DFT results

| compound | space group | method | volume [Å³/atom] | experiment |
|---|---|---|---|---|
| tetragonal YSnSb2 | P4/mmm, No. 123 | PBEsol | 29.1 | - |
| rhombohedral ZnCd3Te4 | R3m, No. 160 | rev-vdW-DF2 | 34.4 | - |
| rock-salt NbC | - | r2SCAN | 11.3 | volume 11.16 Å³/atom (diffraction) |
| monoclinic Ca2NiPtGa | Cm, No. 8 | HSE06 | 20.5 | - |